{"compound": "HfSeH₂", "space_group": "R-3m", "system": "under biaxial strain of -3% in the (0001) plane", "method": "HSE06+D3", "calculated smallest direct gap [eV]": 1.550, "energy relative to the unstrained cell [meV/atom]": 20.40, "mean in-plane stress, positive in tension [GPa]": -9.024}
{"compound": "NaSr2AsO", "space_group": "P4/mmm", "method": "LDA", "volume [Å³ per atom]": 21.5}
{"compound": "Ag2Li2ZrO4", "space_group": "C2/m", "method": "r²SCAN", "static dielectric constant": 17.1}
{"compound": "TiNbAlC", "space_group": "P6₃mc", "method": "PBEsol+SOC", "remark": "doubtful: it includes the strain energy of another functional's geometry", "energy relative to the P-6m2 structure [meV/atom]": 0.95}
{"compound": "Li₂Al₂SSe₃", "space_group": "C2", "method": "GGA-PBEsol", "remark": "without LO-TO splitting", "highest zone-center phonon [cm⁻¹]": 411}
{"compound": "Ru₄HfSi₃", "space_group": "Im-3m", "method": "r²SCAN", "shear modulus (Hill average) [GPa]": 125.8, "Young's modulus (Hill average) [GPa]": 325.7, "highest zone-centre vibration of the computed cell [cm⁻¹]": 299.6, "energy of mixing from RuSi and RuHf in the Pm-3m structure [meV/atom]": 10.56, "Poisson's ratio (Hill average)": 0.294, "longitudinal speed of sound in a polycrystal [km/s]": 6.465}
{"compound": "TiVGe₂Si₂", "space_group": "C2", "method": "HSE", "density of states within about 0.2 eV of the Fermi level [states/eV per atom]": 0.254}
{"compound": "Pb₇S₅SeTe", "space_group": "R3m", "method": "GGA-PBEsol", "lattice constant a [Å]": 4.247, "lattice constant c [Å]": 72.78, "density [g/cm³]": 7.962, "mean distance to the nearest neighbour [Å]": 2.981}
{"compound": "CaZnPb₂As₄", "space_group": "I-4", "method": "r²SCAN", "formation energy [eV per atom]": -0.24}
{"compound": "Rb₃Ag₃Sb₂", "space_group": "R-3m", "method": "PET-OMat-S (machine-learned potential)", "elastic constant C44 [GPa]": 7.95, "Poisson's ratio (Hill average)": 0.313, "longitudinal speed of sound in a polycrystal [km/s]": 2.207, "transverse speed of sound in a polycrystal [km/s]": 1.151, "elastic Debye temperature [K]": 116.7}
{"compound": "Cd₂PAt", "space_group": "I-42d", "method": "SCAN", "formation energy [eV per atom]": -0.38}
{"compound": "Fe2As2O7", "space_group": "C2/m", "method": "HSE12s", "remark": "doubtful: it relaxed to a cell whose proportions differ from the given one's by over 8%", "magnetic moment [μB per atom]": 0.73}
{"compound": "La₇In", "space_group": "Fm-3m", "system": "+1.5% [110] uniaxial strain", "method": "HSE", "calculated band gap [eV]": 0.00}
{"compound": "titanium(IV) oxide(B)", "space_group": "C2/m", "method": "rigid-ion Morse (force field)", "remark": "doubtful: it relaxed to a cell whose proportions differ from the given one's by over 8%", "volume [Å³ per atom]": 12.3, "expt.": "TiO2 (P42/mnm): volume 10.41 Å³/atom (diffraction)"}
{"compound": "LiZnSO4F", "space_group": "C2/c", "method": "r²SCAN", "remark": "without LO-TO splitting", "highest zone-center phonon [cm⁻¹]": 1159}
{"compound": "VMoSi₂C₄", "space_group": "P3m1", "system": "under 4 GPa pressure", "method": "GGA-PBEsol", "density of states within about 0.2 eV of the Fermi level [states/eV per atom]": 0.447}
{"compound": "Ir₂CuAl", "space_group": "P4/mmm", "method": "GGA-PBEsol", "remark": "without LO-TO splitting", "highest zone-center phonon [cm⁻¹]": 323}
{"compound": "PtNiAl2", "space_group": "Fm-3m", "method": "GGA-PBEsol", "volume [Å³ per atom]": 13.1}
{"compound": "GaAl2As3", "space_group": "I-4m2", "system": "-2.4% biaxial strain in the (110) plane", "method": "r²SCAN", "lattice constant a [Å]": 4.012, "lattice constant c [Å]": 16.59, "density [g/cm³]": 4.339, "mean distance to the nearest neighbour [Å]": 2.434, "shortest distance from Ga to its first shell of neighbours [Å]": 2.439, "longest distance from Ga to its first shell of neighbours [Å]": 2.439}
{"compound": "VRuCuAu", "space_group": "Pmmm", "method": "GGA-PBEsol", "lowest optical phonon at the zone centre (negative if imaginary) [cm⁻¹]": 83.06}
{"compound": "1T-PdSe2", "space_group": "P-3m1", "system": "at 15 GPa", "method": "GGA-PBEsol", "volume [Å³ per atom]": 16.8, "expt.": "PdSe2 (Pbca) at ambient pressure: volume 21.20 Å³/atom (diffraction)"}
{"compound": "K2AlGaSe4", "space_group": "I-4", "method": "GGA-PBEsol", "volume [Å³ per atom]": 28.2}
{"compound": "Ag₂SnPbBr₆", "space_group": "Cm", "system": "under biaxial strain of +2% in the (001) plane", "method": "BLYP", "calculated band gap [eV]": 2.49}
{"compound": "Ti₃NbPdPt", "space_group": "I4/mmm", "method": "HSE", "volume [Å³ per atom]": 16.0}